Computed values

| crystal | space group | case | functional | remark | result | lab value |
|---|---|---|---|---|---|---|
| ordered Mo<sub>0.5</sub>W<sub>0.5</sub>N<sub>2</sub> | P-6m2 | under biaxial strain of +2% in the (11-20) plane | DFT (PBEsol) | - | volume per atom 9.6 Å3/atom | - |
| Ru-Co-Pt-Ni compound Ru<sub>2</sub>CoPtNi<sub>2</sub> | P4mm | - | DFT-LDA | - | E<sub>f</sub> 0.07 eV/atom | - |
| SiC | P3m1 | +1% uniaxial strain along [1-100] | DFT (r2SCAN) | - | onset of the high-absorption region (α ≥ 10/μm) 5.090 eV; reflectance R at λ = 589 nm 20.41 %; RI at 589 nm 2.648; extinction coefficient κ (λ = 589 nm) 0.000; RI at 193 nm 3.939; extinction coefficient κ (λ = 193 nm) 1.204 | unstrained SiC (phase not stated): refractive index 2.68 (average) |
| C<sub>10</sub>H<sub>4</sub>F<sub>2</sub>O<sub>2</sub>S | Pnma | pressure: 3 GPa | r2SCAN+D3(BJ) | - | volume per atom 9.7 Å3/atom | C10H4F2O2S (Pnma) at ambient pressure: volume 11.22 Å³/atom (120 K, diffraction) |
| zirconium chromium phosphide (ZrCrP) | Pnma | - | DFT (r2SCAN) | - | volume per atom 15.4 Å3/atom | - |
| LaAgIn5 | P4/mmm | -2.25% biaxial strain in the (001) plane | DFT (PBEsol) | - | volume per atom 24.5 Å3/atom | - |
| francium silver fluoride (Fr<sub>2</sub>AgF<sub>6</sub>) | Fm-3m | - | DFT (PBEsol) | doubtful: the average over energy may be far from the value at the Fermi level itself, and can even change the other way | electronic density of states near the Fermi level (within about 0.2 eV) 1.130 states/eV per atom | - |
| Hf<sub>3</sub>ScGe<sub>4</sub>Sb<sub>4</sub> | Amm2 | - | DFT (PBEsol) | - | electronic density of states near the Fermi level (within about 0.4 eV) 0.416 states/eV per atom; energy relative to the I4mm ordering 1.638 meV/atom | - |
| magnesium tin zinc oxide (MgSn<sub>2</sub>ZnO<sub>4</sub>) | Imm2 | - | PBEsol+D3(BJ) | - | calculated E<sub>g</sub>^dir 1.829 eV | - |
| Pt-Cu compound Pt<sub>5</sub>Cu<sub>7</sub> | Cmmm | - | EAM (force field) | - | shear modulus (VRH average) 46.12 GPa; VRH Young's modulus 127.0 GPa; Poisson's ratio (Voigt–Reuss–Hill average) 0.377; polycrystalline longitudinal sound velocity 3.871 km s⁻¹; isotropic aggregate V<sub>S</sub> 1.718 km s⁻¹; elastic Debye temperature θ<sub>D</sub> 248.2 K | - |
| Li<sub>5</sub>HCl<sub>4</sub> | I4/mmm | -1% [110] uniaxial strain | hybrid DFT (HSE06) | - | volume per atom 15.5 Å3/atom | - |
| Mg<sub>2</sub>As<sub>2</sub>O<sub>7</sub> | P-1 | cell parameters taken from Mg<sub>2</sub>V<sub>2</sub>O<sub>7</sub> | DSH | - | calculated E<sub>g</sub> 6.94 eV | - |
| calcium scandium oxide (Ca<sub>3</sub>Sc<sub>2</sub>O<sub>6</sub>) | I4/mmm | - | LAK | - | hole eff. mass (directional harmonic avg.) 1.270 m_e | - |
| C<sub>10</sub>H<sub>22</sub>MnN<sub>4</sub>O<sub>16</sub>P<sub>4</sub> | P-1 | pressure: 7.5 GPa | vdW-DF-C09 | - | volume per atom 7.4 Å3/atom | C10H22MnN4O16P4 (P-1) at ambient pressure: volume 9.59 Å³/atom (291 K, diffraction) |
| higher manganese silicide Mn<sub>4</sub>Si<sub>7</sub> | - | ε = +1.6% along [001], all other strain components zero | hybrid DFT (HSE06) | - | calculated E<sub>g</sub> 1.39 eV | unstrained Mn4Si7 (P-4c2): band gap 0.6 eV (from intrinsic conduction above 500 C, compositions MnSi1.73 to MnSi1.75) |
| Zr3IrCoNiAl3 | P-62c | - | vdW-DF-C09 | doubtful: it includes the strain energy of another functional's geometry | energy relative to the P-6 ordering 6.353 meV/atom | - |
| ScBN2 | P3m1 | - | DFT (PBEsol) | without LO-TO splitting | highest Γ-point phonon frequency 1064 cm⁻¹ | - |
| La2NiO4 | I4/mmm | - | DFT (r2SCAN) | not the ground state | volume per atom 13.5 Å3/atom | volume 13.61 Å³/atom (diffraction) |
| C4H7N3S2 | P21/c | - | r2SCAN+D3(BJ) | doubtful: the cells may differ in a second way, such as a distortion that only some of them made, so their differences needn't come from the stated change | hole eff. mass (directional harmonic avg.) 1.293 m_e | - |
| SrBi2S4 | R3m | - | MACE-MPA-0+D3(BJ) (machine-learned potential) | - | E<sub>f</sub> -0.81 eV/atom | - |
| CsGeO6Cl | P312 | - | r2SCAN0 | - | calculated E<sub>g</sub>^dir 5.480 eV | - |
| TaPCl | Cm | under biaxial strain of +2% in the (001) plane | r2SCAN+D3(BJ) | - | volume per atom 19.3 Å3/atom | - |
| Y2Fe3RuGe4 | C222 | - | MACE-MPA-0 (machine-learned potential) | - | B<sub>0</sub> 96 GPa | - |
| Ta-Pd compound TaPd<sub>7</sub> | Fm-3m | - | optB86b-vdW | doubtful: it includes the strain energy of another functional's geometry | E<sub>f</sub> -0.26 eV/atom | - |
| Ta3W2Nb3 | Imm2 | - | PET-OMat-S (machine-learned potential) | - | volume per atom 17.7 Å3/atom | - |
| Mn-Sn compound Mn<sub>3</sub>Sn | P6<sub>3</sub>/mmc | - | rVV10 | - | calculated E<sub>g</sub> 0.00 eV | - |
| Rh-Pt compound RhPt<sub>5</sub> | P4/mmm | - | PET-OMat-S (machine-learned potential) | - | shear modulus (VRH average) 62.91 GPa; VRH Young's modulus 173.5 GPa; elastic stiffness coefficient c<sub>11</sub> 334.5 GPa; elastic stiffness coefficient c<sub>12</sub> 171.2 GPa; elastic stiffness coefficient c<sub>13</sub> 211.3 GPa; elastic stiffness coefficient c<sub>33</sub> 292.4 GPa | - |
| V-Rh-In compound V<sub>5</sub>RhIn<sub>2</sub> | P-4m2 | - | DFT (r2SCAN) | doubtful: two programs disagree under PBEsol | RI at 589 nm 3.127; extinction coefficient κ (λ = 589 nm) 3.841; extinction coefficient κ (λ = 193 nm) 1.971 | - |
| PdCo<sub>2</sub>AsTe | P2<sub>1</sub>/m | - | SevenNet-0 (machine-learned potential) | - | B<sub>0</sub> 90 GPa | - |
| LiNbRhIn | F-43m | - | DFT (r2SCAN) | - | calculated E<sub>g</sub>^dir 1.154 eV | - |
| Ta-Fe-Cd compound TaFe<sub>6</sub>Cd | P4/mmm | - | LAK | - | total magnetic moment per atom 1.63 μ_B/atom | - |
| Mg-Pt-Ni-In compound MgPtNiIn | F-43m | - | DFT (r2SCAN) | - | calculated E<sub>g</sub> 0.00 eV | - |